Simulation summary

## Sb2V2P3Cl3 [Pmm2]
PBEsol results
volume per atom: 21.5 Å³ per atom

## Mn2Fe3Pt4Ni3 [Amm2], uniaxially strained by -1.5% along [001]
PBE results
unit cell dimension a: 3.737 Å
unit-cell parameter b: 16.13 Å
lattice parameter c: 5.290 Å
theoretical density: 12.85 g cm⁻³
average nearest-neighbor distance ⟨dNN⟩: 2.623 Å
shortest bond length from Pt to its first coordination sphere: 2.633 Å

## Mg2ZnO3 [P-3m1], under uniaxial strain of +3% in the [0001] direction, other dimensions fixed
rigid-ion Morse (force field) results
E(ε) − E(0): 8.239 meV atom⁻¹
σ_uniaxial (tensile > 0): 9.275 GPa

## Si8C5Ge3 [Cm], uniaxially strained by -2.4% along [001]
PBEsol results
volume per atom: 13.5 Å³ per atom

## CSi11 [P3m1]
PBEsol results
theoretical density: 2.417 g cm⁻³
average nearest-neighbor distance ⟨dNN⟩: 2.234 Å
unit cell dimension a: 3.707 Å
lattice parameter c: 18.53 Å
average of the 4 shortest interatomic distances from the C site: 2.135 Å

## ZnGeO2 [Cmc21]
HSE06@PBE results
calculated Eg: 2.38 eV

## Ta4C3 [R3m]
PBEsol results
density of states within about 0.2 eV of the Fermi energy: 0.257 states/eV per atom

## ordered Sn0.5Ge0.5Pb3 [Amm2]
PBEsol results
formation energy per atom: 0.10 eV atom⁻¹

## ZrN [P63/mmc], biaxial ε∥ = -1.5%, (0001) plane
PET-OMAD-S (machine-learned potential) results
frequency of the lowest Γ-point optical mode (negative values denote imaginary frequencies): 181.0 cm^-1

## α-NiS [P63/mmc]
BLYP results
volume per atom: 14.4 Å³ per atom
experiment: volume 13.71 Å³/atom (300 K, diffraction)

## Pb2ZrSnO6 [Pmm2], uniaxially strained by -1.5% along [100]
mBJ results
directional harmonic mean hole mass ⟨1/mh*⟩⁻¹: 0.946 m0

## B2 ScCd
rev-vdW-DF2 results
C44: 59.03 GPa
polycrystalline Poisson's ratio ν (Hill average): 0.300
polycrystalline longitudinal sound velocity: 4.364 km s⁻¹
polycrystalline shear wave velocity: 2.332 km s⁻¹
elastic Debye temperature θD: 277.5 K

## SnSSe, 2D sheet
PBE results
frequency of the lowest Γ-point optical mode (negative values denote imaginary frequencies): -99.39 cm^-1

## InGa3P2Sb2 [R3m], on the lattice of InAl3P2Sb2
r²SCAN results
remark: doubtful
density of states within about 0.2 eV of the Fermi energy: 0.020 states/eV per atom

## ordered Sn0.125Ge0.875 [R3m]
GFN1-xTB (tight binding) results
density of states within about 0.2 eV of the Fermi energy: 0.050 states/eV per atom

## ordered W0.5Mo0.5N [P-6m2], strained +5.4% in shear between [11-20] and [0001]
PBEsol results
density of states within about 0.2 eV of the Fermi energy: 0.454 states/eV per atom

## Sc2In [P63/mmc]
PBEsol results
density of states within about 0.2 eV of the Fermi energy: 1.468 states/eV per atom

## TaMnCoAl [F-43m], +0.75% uniaxial strain along [110]
PBE results
theoretical density: 10.11 g cm⁻³
average nearest-neighbor distance ⟨dNN⟩: 2.571 Å
shortest bond length from Co to its first coordination sphere: 2.570 Å
maximum first-shell bond length around cobalt: 2.589 Å
mean ε_trans: -0.186 %

## AgSn3 [P-6m2]
PBE results
volume per atom: 25.3 Å³ per atom

## Hf2N [P42/mnm], under uniaxial strain of +3% in the [001] direction, other dimensions fixed
CHGNet 0.3.0 (machine-learned potential) results
E(ε) − E(0): 12.59 meV atom⁻¹
σ_uniaxial (tensile > 0): 7.875 GPa

## ordered Hf0.5Zr0.5O2 [Pc], under uniaxial strain of +2.25% in the [001] direction, other dimensions fixed
PBEsol results
electron band mass: 1.55 m0

## ordered Sn0.5Ge0.5O2 [Cmmm], biaxial ε∥ = -1%, (001) plane
PBE results
E(ε) − E(0): 2.344 meV atom⁻¹
average of the two in-plane principal stresses (tension taken as positive): -3.080 GPa

## Mg4SeTe3 [P3m1], +1% biaxial strain in the (0001) plane
HSE06@PBE results
calculated Eg^dir: 2.718 eV

## ordered ZrGe0.5Si0.5O4 [I-4]
MACE-MPA-0+D3(BJ) (machine-learned potential) results
volume per atom: 10.4 Å³ per atom

## BaO [P4/nmm], constrained to the PbO lattice
PBE+D3(BJ) results
directional harmonic mean hole mass ⟨1/mh*⟩⁻¹: 1.537 m0

## tetragonal perovskite BaTiO3, uniaxially strained by -1% along [100]
MACE-MPA-0 (machine-learned potential) results
E(ε) − E(0): 0.762 meV atom⁻¹
σ_uniaxial (tensile > 0): -1.802 GPa

## In5BN6 [P3m1]
PBEsol results
volume per atom: 14.0 Å³ per atom

## ordered Mg0.5Zn0.5O [P3m1], biaxial ε∥ = -2%, (0001) plane
PBEsol results
calculated Eg^dir: 1.344 eV
experiment: Mg0.5Zn0.5O (alloy, P63mc): band gap 4.5 eV (film)

## PdNi3Ge4 [Pm], uniaxially strained by +1% along [010]
SevenNet-0 (machine-learned potential) results
E(ε) − E(0): 0.119 meV atom⁻¹
σ_uniaxial (tensile > 0): 0.285 GPa

## CuSeO4 [Cmcm], uniaxially strained by -1.5% along [100]
PBEsol results
unit cell dimension a: 5.413 Å
unit-cell parameter b: 8.096 Å
lattice parameter c: 6.517 Å
theoretical density: 4.803 g cm⁻³
average nearest-neighbor distance ⟨dNN⟩: 1.721 Å
shortest bond length from O to its first coordination sphere: 1.659 Å

## Bi5Sb3 [R3m], uniaxially strained by +0.8% along [11-20]
PET-OMAD-S (machine-learned potential) results
volume per atom: 32.9 Å³ per atom

## CoAg2Cu [P-6m2], biaxial ε∥ = +0.5%, (0001) plane
r²SCAN results
density of states within about 0.2 eV of the Fermi energy: 0.433 states/eV per atom
mean Fermi velocity ⟨vF⟩: 6.500 10⁵ m/s
spin polarization ratio near the Fermi energy: -37.40 %
maximum local spin moment: 2.104 μ_B